First-principles data

Task: estimate the PBEsol result for orthorhombic AlBa3GeSn2 (Imm2, No. 44).
Answer: cell volume per atom 33.5 A^3/atom

Q: What does MACE-MPA-0 (machine-learned potential) give for Sr2FeMoO6 (I4/m)?
A: The cell volume per atom is 12.9 A^3/atom.
In experiments on Sr2FeMoO6 (I4/mmm), the volume is 12.28 Å³/atom (diffraction).

Task: estimate the PET-OMAD-S (machine-learned potential) result for orthorhombic CdGeP2 (Amm2, No. 38).
Answer: cell volume per atom 22.6 A^3/atom
When CdGeP2 (I-42d) is measured, the volume is 22.15 Å³/atom (diffraction).

Task: estimate the PBEsol result for ZrNiSi (P-62m).
Answer: cell volume per atom 14.6 A^3/atom

Task: estimate the PET-OMAD-S+D3(BJ) (machine-learned potential) result for triclinic C5H9NO6S (P-1, No. 2) (-1.5% uniaxial strain along [001]).
Answer: cell volume per atom 9.2 A^3/atom
As measured, unstrained C5H9NO6S (P-1) has a volume of 10.08 Å³/atom (295 K, diffraction).

Task: estimate the r²SCAN result for monoclinic Cr2Ta5 (C2/m, No. 12).
Answer: cell volume per atom 16.2 A^3/atom

Task: estimate the r2SCAN+D3(BJ) result for triclinic Al4BrClI2S4 (P1, No. 1).
Answer: cell volume per atom 28.0 A^3/atom

Task: estimate the PBEsol result for yavapaiite-type GeO8P2Sr (C2/m, No. 12).
Answer: cell volume per atom 12.2 A^3/atom
As measured, GeO8P2Sr (C2/c) has a volume of 12.17 Å³/atom (293 K, diffraction).

Q: What does rVV10 give for B27-BTi (-2.4% biaxial strain in the (010) plane)?
A: The cell volume per atom is 10.3 A^3/atom.
Experimentally, unstrained BTi (Pnma) has a volume of 10.67 Å³/atom (diffraction).

Task: estimate the MACE-MPA-0 (machine-learned potential) result for Ta2NiAs (P21/m) (-1% biaxial strain in the (100) plane).
Answer: cell volume per atom 15.1 A^3/atom

Q: What does LDA give for orthorhombic HfO8TiZr2 (C222, No. 21) (+1.5% biaxial strain in the (010) plane)?
A: The cell volume per atom is 13.3 A^3/atom.

Q: What does r²SCAN give for trigonal CdPb5SeTe5 (P3m1, No. 156)?
A: The cell volume per atom is 32.7 A^3/atom.